DFT results

Within PBE, NiYLi₂Si₂ (Cmcm) is found to have a volume of 17.0 Å³/atom.

ReCaB₄ (Cmmm) was studied in PBE, where its volume equals 10.4 Å³/atom.

Within r2SCAN, Ir₂CoFe (Pmm2) is found to have a volume of 13.0 Å³/atom.

Within PBE, L10 ZnPt is found to have a volume of 14.6 Å³/atom. In experiments on it, the volume is 14.40 Å³/atom (diffraction).

Within HSEsol, SrNa₂As₂ (I4/mmm) is found to have a volume of 24.8 Å³/atom.

NiLaBN (P4/nmm) was studied in PBE, where its volume equals 13.1 Å³/atom. In experiments on it, the volume is 13.29 Å³/atom (diffraction).

CaYO₄N (Cm) was studied in HSE06, where its volume equals 13.9 Å³/atom.

MoGd₂O₄N (P1̄) was studied in PBE, where its volume equals 14.2 Å³/atom.

NbTa₄Si₂B (Cc) was studied in PBE, where its volume equals 15.1 Å³/atom.

Within PBE, Tl₄CsI₅ (C2/m) is found to have a volume of 48.0 Å³/atom.

Within PBE, Os₃Li₂B₂ (Pbam) is found to have a volume of 11.2 Å³/atom.

yttrium bismuthide (YBi) (Pm3̄m) was studied in r2SCAN, where its volume equals 29.3 Å³/atom.

Within PBE, Au₅CsSe₃ (Ibam) is found to have a volume of 31.8 Å³/atom.

Within r2SCAN, ordered Cs₀.₇₅Rb₀.₂₅Pb (Cc) is found to have a volume of 50.0 Å³/atom.

CuVF8 (P-1) was studied in r²SCAN+U, where its volume equals 12.6 Å³/atom.

Within PBEsol, CoTi₂ (I4/mcm) is found to have a volume of 14.3 Å³/atom. Measurements on CoTi2 (Fd-3m) find a volume of 12.70 Å³/atom (diffraction).

Within HSE06+D3, BiCs (P2₁2₁2₁) is found to have a volume of 45.4 Å³/atom.

VCuRb₂S₄ (Fddd) was studied in PBE, where its volume equals 28.0 Å³/atom. As measured, it has a volume of 26.55 Å³/atom (293 K, diffraction).

TaCs₃Se₄ (Pnma) was studied in HSE06, where its volume equals 41.2 Å³/atom.

manganese selenate (MnSeO₄) (Cmcm) was studied in r²SCAN+U, where its volume equals 13.2 Å³/atom. In experiments on MnSeO4 (Pnma), the volume is 13.39 Å³/atom (diffraction).

SrPd5 (P6/mmm) was studied in r2SCAN, where its volume equals 18.6 Å³/atom. As measured, it has a volume of 18.66 Å³/atom (diffraction).

Within PBE, TiHfMnO₅ (Cmc2₁) is found to have a volume of 12.9 Å³/atom.

Within r²SCAN+rVV10, Hg₄CsP₃ (P4/mmm) is found to have a volume of 25.9 Å³/atom.

Within r²SCAN+U, Mn₂NiTeO₆ (P2₁/c) is found to have a volume of 10.8 Å³/atom.

Within r²SCAN+rVV10, Th3U2Pd2Pt13 (C2/m) is found to have a volume of 18.2 Å³/atom.

Within r2SCAN, GaLiRb₂F₆ (P3̄m1) is found to have a volume of 15.0 Å³/atom. Experimentally, GaLiRb2F6 (R-3m) has a volume of 14.17 Å³/atom (diffraction).

Within r²SCAN+rVV10, SnInTe (R3̄m) is found to have a volume of 35.5 Å³/atom.

IrSn₂KS₆ (P3̄1m) was studied in r2SCAN, where its volume equals 27.5 Å³/atom.

WReB8 (Pmmm) was studied in r2SCAN, where its volume equals 8.4 Å³/atom.

Sc3US4 (R-3m) was studied in r²SCAN+rVV10, where its volume equals 18.4 Å³/atom.

Within r2SCAN, Tc₂TiGe (Fm3̄m) is found to have a volume of 14.3 Å³/atom.

Within r2SCAN, CoNi2Ge3 (P63/mmc) is found to have a volume of 13.6 Å³/atom.